CuC8H16S4I (I4): theory against experiment

Volume
- calculated, r²SCAN+rVV10: 10.64 Å³/atom
- expt.: 11.01 Å³/atom (150 K, diffraction)